Computed values

formula	symmetry	case	method	remark	result	experiment
tetragonal SnZrSr2O6	P4/m, No. 83	(110) biaxial strain, ε = -0.5%	DFT-PBEsol	-	directionally averaged hole effective mass (harmonic mean) 1.125 m_e; E_strain 0.877 meV atom⁻¹; mean in-plane normal stress in the tension-positive convention -1.815 GPa	-
TiWAl4	Amm2	-	DFT-PBEsol	-	average DOS within approximately ±0.2 eV of the Fermi level 0.606 states/eV per atom	-
trigonal ordered ZnS0.5Se0.5	P3m1, No. 156	-	DFT-PBE	-	lattice parameter along the a axis 3.948 Å; cell length c 6.484 Å; density 4.587 g/cm3; average nearest-neighbour interatomic distance 2.392 Å; minimum nearest-neighbour distance for Zn 2.360 Å	-
hexagonal ordered W0.5Mo0.5Te2	P-6m2, No. 187	under 1 GPa pressure	HSE06@PBE	-	theoretical bandgap energy 1.02 eV	-
orthorhombic Sn6S5Se	Amm2, No. 38	under 0.5 GPa pressure	DFT-PBEsol	-	longest Se–X distance (X = first-shell neighbor) 2.940 Å; volumetric change -1.181 %	-
rhombohedral PbSnS2	R-3m, No. 166	-	DFT (LDA)	-	volume 24.4 Å³ per atom	-
Ag2InVF7	Imma	-	PBE+U	-	total magnetic moment per atom 0.25 μB per atom	-
Cu2GaAlO4	P2/m	at 7.5 GPa	PET-OMAD-S (machine-learned potential)	-	volume 10.0 Å³ per atom	-
BiSb3Se2Te4	-	2D sheet, biaxially strained in plane by +0.5%	PET-MAD-S 1.6+D3(BJ) (machine-learned potential)	-	E_strain 0.313 meV atom⁻¹; average in-plane stress σ2D (+ tensile, − compressive) 0.337 N/m	-
In6SbAs2P3	P31m	+2% biaxial strain in the (0001) plane, other dimensions held	PET-MAD-S 1.6 (machine-learned potential)	without LO-TO splitting	highest phonon wavenumber at q = 0 (without LO–TO splitting) 289 cm⁻¹	-
AsSbSeTe2	-	sheet	DFT-PBE	-	lattice parameter along the a axis 4.106 Å; b lattice parameter 7.126 Å; average nearest-neighbour interatomic distance 2.849 Å; thickness excluding van der Waals radii 6.923 Å	-
zeta′-SnAu5	-	-	PBE+D3(BJ)	-	average DOS within approximately ±0.2 eV of the Fermi level 0.286 states/eV per atom	-
V4O3F9	C2	-	DFT (r2SCAN)	-	total magnetic moment per atom 0.31 μB per atom	-
orthorhombic ordered Hf0.5Zr0.5O2	Cmmm, No. 65	-	DFT-PBE	-	formation enthalpy -3.41 eV atom⁻¹	-
tetragonal InAgPt2	P4/mmm, No. 123	-	MACE-MPA-0 (machine-learned potential)	-	formation enthalpy -0.30 eV atom⁻¹	-
rhombohedral Ga7N3As3Sb	R3m, No. 160	-	DFT-PBE	-	average DOS within approximately ±0.4 eV of the Fermi level 0.162 states/eV per atom	-
hexagonal lithium iodide	P6_3/mmc, No. 194	-	RPBE+D3	doubtful	directionally averaged hole effective mass (harmonic mean) 1.345 m_e	-
rhombohedral Mn2W3C	R32, No. 155	-	DFT-PBE	-	formation enthalpy 0.05 eV atom⁻¹	-
monoclinic Zr2Cu	C2/m, No. 12	(010) biaxial strain, ε = -3.6%	DFT-PBEsol	-	longest Cu–X distance (X = first-shell neighbor) 3.359 Å; strain perpendicular to the (010) plane 4.799 %	-
tungsten ditelluride	-	2D sheet, uniaxial strain εxx = +1.5%, x ∥ shortest lattice vector	HSE06@PBE	-	theoretical minimum direct band gap 1.558 eV	-
tetragonal copper cadmium germanium selenide	-	-	PET-OMAD-S (machine-learned potential)	-	volume 22.6 Å³ per atom	-
monoclinic FeNi3	C2/m, No. 12	(001) biaxial strain, ε = -0.5%	DFT-PBE	-	average DOS within approximately ±0.2 eV of the Fermi level 1.208 states/eV per atom; avg. Fermi velocity vF 2.530 10⁵ m/s; spin polarization near EF -73.25 %; max. atomic spin moment ms 2.712 Bohr magnetons; E_strain 0.547 meV atom⁻¹; mean in-plane normal stress in the tension-positive convention -1.488 GPa	unstrained FeNi3 (Pm-3m): ordered moment = 3 μB (for Fe, ordered alloy, approximate value, neutron scattering)
hexagonal niobium diboride	-	+2.4% biaxial strain in (0001), no Poisson relaxation	optB88-vdW	without LO-TO splitting	highest phonon wavenumber at q = 0 (without LO–TO splitting) 676 cm⁻¹	-
VSSe	-	2D sheet	DFT-PBEsol	doubtful	work function φ 5.27 eV	-
sodium tetrachlorobismuthate	-	2D sheet	DFT-PBE	-	electron effective mass m* 0.60 m_e	-
monoclinic ordered Ta0.5Nb0.5GeSi	Cm, No. 8	-	DFT-PBEsol	-	mean bond length between the Nb site and its 10 nearest neighbours 2.727 Å	-
Ge5Sn	P-62m	-	mBJ	doubtful: so small a gap may close between the k-points	theoretical bandgap energy 0.02 eV	-
tungstenite (tungsten disulfide)	P6_3/mmc, No. 194	-	r2SCAN+D3(BJ)	-	directionally averaged hole effective mass (harmonic mean) 0.643 m_e	WS2 (single-layer 2H, P63/mmc): hole mass = 0.45 m_e (monolayer, doped, 85 K, ARPES)
orthorhombic GaAgSeTe	Fmmm, No. 69	-	DFT-PBE	-	volume 24.8 Å³ per atom	-
NaOsCa2O6	Fm-3m	-	DFT-PBE	-	density 4.971 g/cm3; average nearest-neighbour interatomic distance 2.103 Å; lattice parameter along the a axis 8.043 Å; mean bond length between the Na site and its 6 nearest neighbours 2.136 Å	-
Mo2S2SeTe	P3m1	+1.2% biaxial strain in the (0001) plane	PBE+D3(BJ)	-	volume 19.7 Å³ per atom	-
white tin (tin)	-	-	DFT-PBEsol	-	volume 26.7 Å³ per atom	volume = 27.06 Å³/atom (298 K, diffraction)